Calculated properties

KCu3S2 [C2/m]; BEEF-vdW; cell length a: 14.817 Å; lattice constant b: 3.965 Å; c-axis length: 8.444 Å; interaxial angle β: 113.81 degrees [measured: a = 14.773, b = 3.946, c = 8.182 Å (single crystal, X-ray diffraction, on the paper's own axes)]